Simulation summary

r²SCAN gives NaSc6N2 (space group P-3m1) (remark: the magnetic order is undecided) a net magnetization of 0.16 μB/atom.

r²SCAN gives monoclinic BaCO3 (space group P21/m) a volume per atom of 15.7 Å^3/atom. Experimentally, BaCO3 (Pnma) has a volume of 15.19 Å³/atom (diffraction).